{"compound": "B20 manganese monogermanide", "method": "r²SCAN+rVV10", "computed energy band gap [eV]": 0.00, "measured": "band gap 0 eV (a metal, no gap)"}
{"compound": "IrCu2Al6", "space_group": "P2/m", "system": "pressurized to 16 GPa", "method": "DFT-LDA", "computed energy band gap [eV]": 0.00}